Computed values

- BaIr2Si2 (space group I4/mmm, #139): r²SCAN net magnetic moment 0.00 μB per atom
- Cs2Li2ZrPo4 (space group C2/m): HSE calculated least direct gap 0.74 eV
- Cu3K2P2Rb (space group R-3m, #166): HSE calculated least direct gap 2.08 eV
- nickel monoboride (space group Cmcm, #63): r2SCAN, from the Fermi surface mean plasma frequency 5.09 eV
- Bi2Te3-type In2Te3 (space group R-3m): r2SCAN+rVV10 spin polarisation of the current, negative for the minority spin 0.0 %
- AsHf (space group Fm-3m, #225): anisotropic Eliashberg theory in PBEsol superconducting temperature by anisotropic Eliashberg theory 5.6 K
- CuSi2P3 (space group Cc): evGW0 calculated band gap 0.88 eV
- BaS6SrTe2 (space group R3, #146): r²SCAN formation energy -0.99 eV per atom
- Bi3BrI (space group C2/m, #12): r2SCAN+rVV10 volume 37.0 Å³ per atom
- Ba3Cd4Mn2Sb6 (space group I4/mmm, #139): HSE calculated least direct gap 0.55 eV
- PdAsSe (space group P213): r²SCAN calculated band gap 0.00 eV
- YGaTeO6 (space group P312): a calculation of effective masses (r2SCAN on HSE06's structure, without spin-orbit coupling) mean hole mass 6.32 mₑ, density-of-states mass of the electrons 0.48 mₑ, electron mass in the lightest direction 0.48 mₑ, electron mass in the heaviest direction 0.53 mₑ, electrons' distance to the next band at their edge 3.14 eV, density-of-states mass of the holes 16.87 mₑ
- barium cerate (space group Imma, #74): r²SCAN net magnetic moment 0.00 μB per atom
- Bi2TaO5F (space group Pca21): r²SCAN net magnetic moment 0.00 μB per atom
- Li2ZnUO4 (space group Cm): r2SCAN+U volume 11.3 Å³ per atom
- HfAsI (space group Pmmn): HSE06+D3 calculated least direct gap 0.82 eV, density 7.63 g/cm³, energy above competing phases 136 meV/atom
- PPdSr (space group P-6m2, #187): r2SCAN, from the Fermi surface mean plasma frequency 4.85 eV
- B6CsO12Ta (space group P-31c, #163): r2SCAN+rVV10 net magnetic moment 0.00 μB per atom
- barium tellurite (space group Pna2_1, #33): r²SCAN density-of-states mass of the electrons 1.38 mₑ, electron mass in the lightest direction 0.66 mₑ, electron mass in the heaviest direction 3.19 mₑ, electrons' distance to the next band at their edge 0.06 eV, density-of-states mass of the holes 1.45 mₑ, hole mass in the lightest direction 1.06 mₑ
- Al2KNaO4 (space group I-4, #82): r²SCAN formation energy -2.77 eV per atom
- silver iodide (space group R3m, #160): r2SCAN+D4 holes' least distance to the next band, among the states near their edge 0.00 eV, hole mass in the lightest direction 0.64 mₑ, holes' distance to the next band at their edge 0.00 eV, mean electron mass within the layers 0.27 mₑ
- palladium(II) chloride (space group Immm, #71): r2SCAN+rVV10 volume 23.0 Å³ per atom [experiment: PdCl2 (Pnnm): volume = 23.33 Å³/atom (diffraction)]
- HfSc2Se4 (space group C2/m, #12): r2SCAN+rVV10 formation energy -1.75 eV per atom
- I2Sn3Te2 (space group R-3m, #166): r2SCAN+rVV10 hole mass in the heaviest direction 0.70 mₑ, holes' distance to the next band at their edge 1.09 eV, electrons' least distance to the next band, among the states near their edge 0.22 eV, holes' least distance to the next band, among the states near their edge 0.75 eV, mean hole mass within the layers 0.13 mₑ
- La2O(CN2)2 (space group C2/c): r²SCAN volume 13.9 Å³ per atom [experiment: volume = 13.86 Å³/atom (diffraction)]
- CuGaGe2P4 (space group I-4, #82), temperature: 300: Boltzmann equation in PET-MAD, on a structure that the potential relaxed and DFT didn't mean lattice thermal conductivity at 300 K by the Boltzmann equation in a learned potential 34.01 W/(m K), lattice thermal conductivity in its best direction at 300 K by the Boltzmann equation in a learned potential 34.35 W/(m K), lattice thermal conductivity in its worst direction at 300 K by the Boltzmann equation in a learned potential 33.31 W/(m K), ratio of the best direction's lattice thermal conductivity to the worst's at 300 K by the Boltzmann equation in a learned potential 1.03, mean lattice thermal conductivity with one isotope of each element at 300 K by the Boltzmann equation in a learned potential 35.92 W/(m K), mean width of the phonons, as a share of their frequency, at 300 K by the Boltzmann equation in a learned potential 0.9 %
- zirconium tritelluride (space group P2_1/m, #11): vdW-DF3-opt2 formation energy -0.72 eV per atom
- HSiSr (space group Cmcm, #63): r2SCAN+rVV10 net magnetic moment 0.00 μB per atom
- BaP2Tc2 (space group I4/mmm, #139): r²SCAN (remark: the magnetic order is undecided) net magnetic moment 0.12 μB per atom
- Ti6OsSb (space group P4/mmm): r²SCAN density 7.42 g/cm³, cohesive energy 5.21 eV/atom, states at Fermi level 0.595 per eV per atom
- Ge2Hg2O5 (space group C2, #5): HSE electronic permittivity 3.22, lowest optical vibration at Γ 30 cm⁻¹, highest vibration at Γ, with the longitudinal shift 947 cm⁻¹
- YbAg5 (space group P6/mmm): r²SCAN bulk modulus 80 GPa